Calculated properties

With PW91, we obtain for rhombohedral ZnCoO3 (R-3, no. 148) (-1% uniaxial strain parallel to [0001]) a net moment of 0.2 μB/atom.
With PBE+D3(BJ), we obtain for W3MoSe5Te3 (Pm) a volume of 21 Å³/atom.
Calculations on ScAlN2 (Pna21) (-2.25% biaxial strain in the (100) plane) with GGA-PBEsol yield a lowest optical phonon at the zone centre (negative if imaginary) of 123.7 cm⁻¹, a mean electronic relative permittivity of 6.035 and a long-wavelength refractive index (mean over directions) of 2.457.
Calculations on cubic K2TeBr6 (Fm-3m, no. 225) (2 GPa) with GGA-PBE yield a volume of 33 Å³/atom. Experiment gives K2TeBr6 (Fm-3m) at ambient pressure a volume of 34.47 Å³/atom (diffraction).
Calculations on monoclinic Al6Cu4CoRu (P2/m, no. 10) with GGA-PBEsol yield a volume of 14 Å³/atom.
With HSE06@PBE, we obtain for rhombohedral CdCl2 (R-3m, no. 166) (+3% (0001) biaxial strain, out-of-plane dimension fixed) a calculated smallest direct gap of 4.657 eV. In experiments on unstrained CdCl2 (R-3m), the band gap is 6.4 eV (single crystal, near-normal-incidence reflectance).
With CHGNet 0.3.0 (machine-learned potential), we obtain for tetragonal NiCoCaP2 (I-4m2, no. 119) (+1.2% uniaxial strain parallel to [001]) an energy relative to the unstrained cell of 0.354 meV/atom and a uniaxial stress, positive in tension of 0.519 GPa.
With TASK, we obtain for trigonal Cd2Mg2Se3Te (P3m1, no. 156) a calculated smallest direct gap of 2.527 eV.
With SevenNet-0+D3(BJ) (machine-learned potential), we obtain for 2H-GaP (+0.5% uniaxial strain parallel to [11-20]) (remark: without LO-TO splitting) a top optical phonon of 328 cm-1. In experiments on unstrained GaP (zinc blende, F-43m), the highest zone-centre phonon is 367.3 cm⁻¹ (300 K, Raman scattering).
With MACE-MPA-0 (machine-learned potential), we obtain for cubic spinel In2ZnO4 a volume of 13 Å³/atom.
Calculations on MgZnSn2O6 (R3) (on the lattice of CdZnSn2O6) with GGA-PBEsol (remark: doubtful) yield a hole mass (harmonic mean over directions) of 2.998 m_e.
Calculations on zinc-blende CdS (F-43m, no. 216) with GGA-PBE yield a volume of 26 Å³/atom. As measured, CdS (F-43m) has a volume of 24.81 Å³/atom (diffraction).
Calculations on Ru3VO6 (R3) with GGA-PBE (remark: doubtful) yield a calculated band gap of 0.0 eV.
Calculations on rhombohedral PbSi7C8 (R3m, no. 160) with rSCAN yield a calculated smallest direct gap of 0.988 eV.
Calculations on trigonal SnSi2CGe2 (P3m1, no. 156) (8 GPa) with r²SCAN yield a density of states within about 0.2 eV of the Fermi level of 0.336 states/eV per atom.
Calculations on monoclinic AlB7N6P2 (Pm, no. 6) with PBE+D3(BJ) yield a shortest distance from Al to its first shell of neighbours of 2.565 Å and a longest distance from Al to its first shell of neighbours of 2.729 Å.
Calculations on rhombohedral InB3Sb4 (R3m, no. 160) with GGA-PBE yield a calculated band gap of 0.0 eV.
Calculations on tetragonal SnZnO2 (P4mm, no. 99) (2 GPa) with PBE+D3(BJ) yield a volume of 16 Å³/atom.
Calculations on monoclinic Al6AsP2Sb3 (Cm, no. 8) (uniaxial ε_[001] = +1.6%, ε⊥ = 0) with GGA-PBE yield a calculated band gap of 0.3 eV.
With GGA-PBEsol, we obtain for orthorhombic TiBaTe2H2 (Pmm2, no. 25) (+2.25% (100) biaxial strain) a volume of 20 Å³/atom.
With LDA, we obtain for orthorhombic Al3PAs2 (Imm2, no. 44) (uniaxial ε_[010] = +2%, ε⊥ = 0) a mean electron mass of 0.35 m_e.
With TPSS, we obtain for cubic TiHfO4 (F-43m, no. 216) a calculated band gap of 4.2 eV. As measured, TiHfO4 (orthorhombic, Pbcn) has an optical gap of 3.42 eV (film, as deposited, indirect allowed transition, XPS Hf:Ti 0.48:0.52, optical absorption).
Calculations on pyrite PdSe2 with GGA-PBEsol yield a volume of 19 Å³/atom. When PdSe2 (Pbca) is measured, the volume is 21.20 Å³/atom (diffraction).
With GGA-PBEsol, we obtain for Ni5Ge3 (C2/c) (+2% uniaxial strain along [001], other dimensions held) a calculated band gap of 0.0 eV.
With PBE+D3(BJ), we obtain for O1-NiO2 (P-3m1, no. 164) (-1.5% (0001) biaxial strain) a lowest optical phonon at the zone centre (negative if imaginary) of 490.1 cm⁻¹.
With PET-MAD-S 1.6 (machine-learned potential), we obtain for trigonal TiRb2F6 (P-3m1, no. 164) a volume of 16 Å³/atom.
With GGA-PBE, we obtain for cubic perovskite SnCsBr3 (+2% uniaxial strain parallel to [110]) a volume of 42 Å³/atom.
Calculations on BaSrHf2O6 (P4/mmm) (+2.4% shear strain between [110] and [001]) with r²SCAN yield a mean distance to the nearest neighbour of 2.226 Å, a shortest distance from Hf to its first shell of neighbours of 2.040 Å and a longest distance from Hf to its first shell of neighbours of 2.095 Å.
With SevenNet-0 (machine-learned potential), we obtain for orthorhombic TiSnPb2O6 (Amm2, no. 38) a lowest optical phonon at the zone centre (negative if imaginary) of 29.69 cm⁻¹.
With WC, we obtain for shandite Sn2Co3S2 (non-spin-polarized) (remark: doubtful: it includes the strain energy of another functional's geometry) an energy relative to the ferromagnetic start of 8.58 meV per Co atom.
Calculations on an atomically thin sheet of WSSe (εxx = +1.5%, other strain components zero, x ∥ shortest lattice vector) with HSE (remark: doubtful) yield an electron affinity of 3.2 eV.
Calculations on beta-MoGe2 (I4/mmm) (+1% biaxial strain in the (001) plane) with GGA-PBEsol yield a volume of 15 Å³/atom. In the lab, unstrained MoGe2 (Pnma) shows a volume of 15.65 Å³/atom (diffraction).